{"compound": "Hf3N", "space_group": "P6322", "method": "DFT-PBEsol", "remark": "without LO-TO splitting", "ω_max(Γ) [1/cm]": 538}
{"compound": "Rh₅Sn₇", "space_group": "I4mm, #107", "system": "neutral v_Rh (10-fold site), 36-atom cell, Sn-rich growth conditions", "method": "PET-OMAD-S (machine-learned potential)", "ΔEf [eV]": 0.40}
{"compound": "LiScTi₂O₆", "space_group": "Pmc2₁, #26", "system": "Pb_Li, 1 of 4 replaced", "method": "DFT-HSE06", "remark": "doubtful: it includes the strain energy of another functional's geometry", "ΔE_sub [eV]": 5.06}
{"compound": "Hg₂SiS₄", "space_group": "I4̄2m, #121", "method": "r2SCAN-L", "electron effective mass m* [m_0]": 0.21}
{"compound": "(110)-oriented Ta₂WMn surface", "space_group": "P4/mmm, #123", "system": "11.0 Å thick layer", "method": "DFT-PBEsol", "mean density of states in a window of roughly ±0.2 eV centred on EF [states/eV per atom]": 0.866}
{"compound": "RuIr₈", "system": "slab cut parallel to the (110) plane, around 12 Å thick, {100} surface in the parent cubic setting, substitutional Au on the outermost Ir sites", "method": "DFT-PBEsol", "average nearest-neighbor distance [Å]": 2.649, "thickness t measured between outermost atomic centres [Å]": 9.827, "substituent–host NN distance in the slab [Å]": 2.834}
{"compound": "CaLa₄Zn₅", "space_group": "P4/mmm, #123", "method": "MACE-MPA-0 (machine-learned potential)", "remark": "without LO-TO splitting", "ω_max(Γ) [1/cm]": 152}
{"compound": "LaFeCN", "space_group": "P4/nmm", "system": "(100) surface, 3.6 Å film", "method": "DFT-r2SCAN", "average nearest-neighbor distance [Å]": 1.772, "film thickness (nucleus to nucleus) [Å]": 2.072, "shortest interatomic distance d_min [Å]": 1.402}
{"compound": "Ca₂PtAl₃", "space_group": "R3̄m, #166", "system": "neutral Cᵢ, 24-atom host supercell", "method": "DFT-HSE06", "mean density of states in a window of roughly ±0.4 eV centred on EF [states/eV per atom]": 0.347}
{"compound": "HfVCo₄", "space_group": "F4̄3m, #216", "system": "neutral Va_Hf, 24-atom host supercell", "method": "MS-PBEl", "remark": "doubtful", "net μ_spin per cell [μB]": 23.87}
{"compound": "ordered WTe₀.₂₅S₁.₇₅", "space_group": "Pm, #6", "method": "r2SCAN+D3(BJ)", "mean atomic volume [A^3/atom]": 19.4}
{"compound": "Sc₃MoN₄", "space_group": "P2/c, #13", "method": "HSE12", "theoretical energy gap [eV]": 0.00}
{"compound": "ordered CdS₀.₅Se₀.₅", "space_group": "R3m, #160", "system": "neutral Hᵢ, 48-atom supercell, elemental reference states", "method": "DFT-PBEsol", "ΔEf [eV]": 1.51}
{"compound": "Al₄HfZr₂C₆", "space_group": "R3m, #160", "method": "mBEEF", "mean density of states in a window of roughly ±0.4 eV centred on EF [states/eV per atom]": 0.131}
{"compound": "Mo7Ni", "space_group": "Im-3m", "system": "neutral Mo vacancy (next to 8 Mo), 32-atom cell, Mo-rich", "method": "DFT-r2SCAN", "ΔEf [eV]": 2.93}
{"compound": "ordered AgInTe₀.₇₅Se₁.₂₅", "space_group": "P1, #1", "method": "DFT-HSE06", "mean atomic volume [A^3/atom]": 30.4}
{"compound": "In3NAsSb", "space_group": "Cm", "method": "PET-OMat-S (machine-learned potential)", "compression modulus [GPa]": 55}
{"compound": "Ba2BiTaO6", "space_group": "R-3", "method": "MN15", "theoretical largest eigenvalue gap in the neighborhood of the Fermi level [eV]": 5.333, "theoretical energy of the lowest unoccupied state relative to the highest occupied state [eV]": 5.333, "measured": "Ba2BiTaO6 (R-3): band gap 3.2 eV (film, 40 nm, optical absorption)"}
{"compound": "Ba3MnN3", "space_group": "P63/m", "method": "DFT-PBEsol", "mean atomic volume [A^3/atom]": 21.7}
{"compound": "Hf2FeSi2", "space_group": "C2/m", "system": "As substituting for Si (next to 1 Fe, 7 Hf and 1 Si), 1 in 12", "method": "DFT-HSE06", "mean density of states in a window of roughly ±0.4 eV centred on EF [states/eV per atom]": 0.341}
{"compound": "CrIr", "space_group": "Pmma, #51", "method": "DFT-r2SCAN", "remark": "doubtful", "average Fermi velocity [10⁵ m/s]": 3.818}
{"compound": "SrNiO3", "space_group": "P63mc", "method": "LDA+U", "electron effective mass m* [m_0]": 1.67}
{"compound": "Y₈As₃Te₄Se", "space_group": "R3̄m, #166", "system": "neutral v_Y (next to 3 As and 3 Te), 32-atom supercell, elemental reference states", "method": "r2SCAN+SOC", "remark": "doubtful: it includes the strain energy of another functional's geometry", "ΔEf [eV]": 2.23}
{"compound": "(112̄0)-oriented AuCuSnBi surface", "space_group": "P3m1, #156", "system": "8.7 Å thick layer", "method": "DFT-PBEsol", "E_vac − EF [eV]": 4.44}
{"compound": "Al₃P₂As", "space_group": "Pm, #6", "method": "DFT-HSE06", "theoretical largest eigenvalue gap in the neighborhood of the Fermi level [eV]": 1.986, "theoretical energy of the lowest unoccupied state relative to the highest occupied state [eV]": 1.986}
{"compound": "NaIrS2", "space_group": "R-3m", "method": "DFT-r2SCAN", "lattice parameter along the a axis [Å]": 3.645, "c-axis length [Å]": 18.51}
{"compound": "VMo", "space_group": "Pmmn, #59", "method": "DFT-HSE06", "mean density of states in a window of roughly ±0.2 eV centred on EF [states/eV per atom]": 0.642}
{"compound": "Gd2ZrO5", "space_group": "Cmcm", "system": "(001) surface, 10.9 Å film", "method": "DFT-PBEsol", "surface formation energy [J/m²]": 1.24}
{"compound": "(001)-oriented AuCu₂ surface", "space_group": "I4₁/amd, #141", "system": "5.7 Å thick layer", "method": "DFT-HSE06", "theoretical energy gap [eV]": 0.00}
{"compound": "ScInO₃", "space_group": "R3, #146", "system": "neutral v_O (site 1 of 2), 40-atom supercell, elemental reference states", "method": "DFT-PBEsol", "ΔEf [eV]": 4.96}
{"compound": "monoclinic strontium cobalt tungstate", "system": "vanadium-on-tungsten substitution, 1 of 4 replaced", "method": "LC-ωPBE", "remark": "doubtful", "theoretical largest eigenvalue gap in the neighborhood of the Fermi level [eV]": 5.994}
{"compound": "Zr₅Al₃", "space_group": "Fmmm, #69", "method": "EAM (force field)", "remark": "doubtful: it relaxed to a cell whose proportions differ from the given one's by over 8%", "mean atomic volume [A^3/atom]": 21.7}